Calculated properties

Calculations on monoclinic VAlGaInAs₄ [Pm, no. 6] (uniaxially strained by +2.4% along [100], zero transverse strain) with hybrid DFT (HSE06) yield a calculated band gap of 1.13 eV. With M06-HF, we obtain for AgInSnTe4 [I-4] a calculated band gap of 5.92 eV. With hybrid DFT (HSE06), we obtain for NiAs-type BaO [P63/mmc] (started as P63/mmc) a calculated band gap of 3.78 eV. In the lab, BaO (NaCl structure, Fm-3m) shows a band gap of 3.98 eV (2 K, direct, at X). With hybrid DFT (HSE06), we obtain for monoclinic GaZr₂N [Cm, no. 8] a calculated band gap of 0.00 eV. With DD-r2SCANH, we obtain for tetragonal AlCuMg₂Se₄ [I4̄2m, no. 121] (under biaxial strain of -1.5% in the (100) plane) a calculated band gap of 3.29 eV. With r2SCAN+D3(BJ), we obtain for 1T-VSe2 [P-3m1] (+1.5% shear strain between [1-100] and [11-20]) a calculated band gap of 0.00 eV. With evGW@r2SCAN, we obtain for trigonal KCs₂Br₃ [P3̄m1, no. 164] a calculated band gap of 7.70 eV. With hybrid DFT (HSE06), we obtain for orthorhombic ordered Hg₀.₇₅Cd₀.₂₅Se₀.₂₅Te₀.₇₅ [Pmm2, no. 25] a calculated band gap of 0.19 eV. Calculations on monoclinic Li₂TeIBr₅ [Cm, no. 8] (-1% [100] uniaxial strain) with HSE06+D3 yield a calculated band gap of 2.81 eV. Calculations on Ti2GaN [R-3m] (+1.5% shear strain between [1-100] and [0001]) with r2SCAN+rVV10 yield a calculated band gap of 0.00 eV. With DFT (r2SCAN), we obtain for triclinic Sn₂Pd₂Ba [P1̄, no. 2] (remark: doubtful) a calculated band gap of 0.00 eV. With DFT (PBEsol), we obtain for orthorhombic AlCuNi [Imma, no. 74] a calculated band gap of 0.00 eV. With optB88-vdW, we obtain for rhombohedral Bi₂Ru₃Ti₂ [R3m, no. 160] (cell parameters taken from Ti₂Ru₃Sb₂) a calculated band gap of 0.37 eV. Calculations on Li3Tl2Br5 [C2/m] (+1% biaxial strain in the (001) plane) with DFT (r2SCAN) yield a calculated band gap of 3.60 eV. With DFT (r2SCAN), we obtain for hexagonal Pd₂Ge (under biaxial strain of +1% in the (0001) plane) a calculated band gap of 0.00 eV. With r2SCAN+D4, we obtain for rhombohedral Ba₄As₂HBr [R3̄m, no. 166] (under biaxial strain of -1.5% in the (0001) plane) a calculated band gap of 1.44 eV. Calculations on half-Heusler CuMgSb [F-43m] with hybrid DFT (HSE06) yield a calculated band gap of 0.00 eV. Calculations on Li3VSe4 [P-43m] with DD-RSH-CAM yield a calculated band gap of 3.95 eV. With evGW0@r2SCAN, we obtain for monoclinic SnRbCsBrCl₃I₂ [C2, no. 5] a calculated band gap of 4.13 eV. Calculations on tetragonal ordered Ga₀.₈Al₀.₂N [I4̄, no. 82] with hybrid DFT (HSE06) yield a calculated band gap of 3.50 eV. In the lab, Ga0.8Al0.2N (alloy, P63mc) shows an optical gap of 3.88 eV (film, 298 K, n-type, on sapphire, transmission cut-off near 320 nm, optical transmission). Calculations on trigonal Al₃BN₂As₂ [P3m1, no. 156] (cell parameters taken from Al₃BN₂P₂) with optB86b-vdW yield a calculated band gap of 0.00 eV. Calculations on rhombohedral Rh₅Mg [R32, no. 155] (under biaxial strain of -2.4% in the (0001) plane) with hybrid DFT (HSE06) yield a calculated band gap of 0.00 eV. Calculations on orthorhombic ordered TaW₀.₅Mo₀.₅N₂ [Amm2, no. 38] with rev-vdW-DF2 yield a calculated band gap of 0.00 eV. Calculations on trigonal ZrSnHf₂Se₈ [P3m1, no. 156] with DFT (r2SCAN) yield a calculated band gap of 0.68 eV. With HSE06+D3, we obtain for α-carbon monoxide [P2₁3, no. 198] (at a pressure of 1 GPa) a calculated band gap of 7.72 eV. Calculations on orthorhombic Cu₂CdSiS₄ [Pmn2₁, no. 31] with HLE17 yield a calculated band gap of 1.99 eV. Experimentally, it has a band gap of 2.52 eV (powder, UV/Vis/NIR diffuse reflectance). Calculations on monoclinic GeN₃Cl [P2₁/m, no. 11] (cell parameters taken from PbN₃Cl) with PBE0 yield a calculated band gap of 3.49 eV. Calculations on Cs2NaLiSe2 [P-4m2] with M11 yield a calculated band gap of 7.35 eV. Calculations on hexagonal CdRbP [P6̄m2, no. 187] (cell parameters taken from CsCdP) with DFT (PBEsol) yield a calculated band gap of 0.00 eV. Calculations on orthorhombic SnLaSiSb [Pmmm, no. 47] with hybrid DFT (HSE06) yield a calculated band gap of 0.00 eV. With DFT (r2SCAN), we obtain for rhombohedral YScO₂ [R3̄m, no. 166] (cell parameters taken from LaYO₂) a calculated band gap of 0.00 eV. With hybrid DFT (HSE06), we obtain for Ag3Pt [I4/mmm] a calculated band gap of 0.00 eV.